DFT results

[DFT (PBEsol)] gallium monosulfide (GaS), Ge on the Ga site in a sheet, substituted fraction x = 1/18 (remark: doubtful): net μ_spin per cell = 0.500 μB, highest spin moment of any atom = 0.065 μB
[PBEsol+D3] SnGeSi2O8 (P1, #1) (remark: doubtful): hole effective mass mh* harmonically averaged over directions = 4.133 m_0
[DFT (PBE)] 3R graphite (carbon), substitutional P atom, -0.75% (0001) epitaxial strain, dopant fraction 1/32: calculated width of the largest electronic gap close to EF = 0.301 eV, calculated ε(lowest unoccupied) − ε(highest occupied) = 0.000 eV [observed: undoped C (diamond, Fd-3m): band gap = 5.6 eV]
[PET-MAD-S 1.6 (machine-learned potential)] Ta5ZrC6 (P-3m1, #164): heat of formation = -0.79 eV atom⁻¹
[DFT-LDA] Pb4AgO4Cl (P4/n, #85), 2D sheet, 1L (remark: doubtful: it includes the strain energy of another functional's geometry): heat of formation = -0.97 eV atom⁻¹
[r2SCAN meta-GGA] Ga2NP (P3m1, #156), Se on the P site, substituted fraction x = 1/9 (remark: doubtful): electronic density of states near the Fermi level (within about 0.4 eV) = 0.066 states/eV per atom
[HSE06@PBE] SnGe4Se2Te3 (Cm): calculated E_gap = 0.23 eV
[r2SCAN meta-GGA] Ag3Ca3As2P (P-6, #174): density = 5.521 g/cc, mean nearest-neighbour (NN) spacing = 2.790 angstrom, cell length a = 7.144 angstrom, lattice constant c = 4.251 angstrom, average distance between P and its 9 nearest neighbours = 2.897 angstrom, average distance between As and its 9 nearest neighbours = 2.896 angstrom
[DFT-LDA] ordered Ga0.5Al0.5N (Pmn21, #31), (100) face, slab thickness = 6.3 Å: ionization energy = 6.15 eV
[r2SCAN meta-GGA] Ni2Ti2GeSi (P21/m, #11), (010) face, slab thickness = 3.7 Å: surface energy per unit area = 2.21 J/m²
[HSE06@PBE] ordered In0.5Al0.5N (I-42d, #122), (110) face, slab thickness = 8.3 Å: calculated smallest direct gap = 2.097 eV [observed: In0.5Al0.5N (alloy, wurtzite, P63mc): optical gap = 2.56 eV (film, sputtered on sapphire, degenerate n-type 10^20-10^21 cm-3, Burstein-Moss shifted)]
[DFT (PBEsol)] Ga2AlAs3 (Pm): hole effective mass mh* harmonically averaged over directions = 0.124 m_0
[MACE-MPA-0 (machine-learned potential)] CdBe4S3Se2 (Cm), neutral Be vacancy (site 2 of 4), 30-atom cell, from the pure elements: formation energy = 3.39 eV
[DFT (PBEsol)] RuWP2 (Pmn21, #31): heat of formation = -0.47 eV atom⁻¹
[MS2] elemental ruthenium (Ru), (0001) face, slab thickness = 8.5 Å: calculated E_gap = 0.00 eV [observed: bulk Ru (hexagonal, P63/mmc): band gap = 0 eV (a metal, no gap)]
[PW91] Co3Cu (Pm-3m), (111) surface, 6.1 Å film: magnetic moment = 1.31 μB per atom
[DFT (PBE)] Co3Sr2BaO6 (C2, #5): electronic density of states near the Fermi level (within about 0.4 eV) = 0.556 states/eV per atom, spin polarisation in the vicinity of the Fermi level = -74.04 %, highest spin moment of any atom = 2.444 μB
[WC] tantalum disulphide (TaS2) (R-3m, #166), 2D sheet, 3L: WF = 5.14 eV [observed: TaS2 (P63/mmc): work function = 5.6 eV]
[DFT (PBE)] CdHg2Te3 (C2, #5), neutral Hg antisite on the Cd site, -1.2% biaxial strain in the (001) plane of the ordered structure, 24-atom supercell: average nearest-neighbor outward relaxation at the defect site = 0.007 angstrom, greatest distance moved by any host atom = 0.065 angstrom
[r2SCAN+D3(BJ)-ATM] lithium metaniobate (LiNbO3) (C2/c, #15), (001) face, slab thickness = 14.7 Å: electron affinity χ = 3.28 eV [observed: LiNbO3 (R3c): electron affinity = 1.5 eV]
[DFT (PBE)] GaLu3O6 (R-3, #148), neutral Ga vacancy (site 2 of 2), 40-atom simulation cell, with respect to the elemental phases (remark: doubtful: it includes the strain energy of another functional's geometry): formation energy = 8.63 eV
[DFT (PBE)] PbB2SiO6 (R-3, #148), Li on the Pb site, substituted fraction x = 1/4: cell length a = 4.717 angstrom, lattice constant c = 16.22 angstrom, ⟨dNN⟩ (dopant site, 6-fold coordination) = 2.467 angstrom, ΔV/V (per-atom volumes) = -2.795 %
[r2SCAN meta-GGA] O1-NiO2 (P-3m1) (remark: doubtful): hole effective mass mh* harmonically averaged over directions = 3.488 m_0
[MACE-MPA-0 (machine-learned potential)] rock salt ytterbium(II) telluride: volume per atom = 31.8 Å³/atom [observed: volume = 32.25 Å³/atom (diffraction)]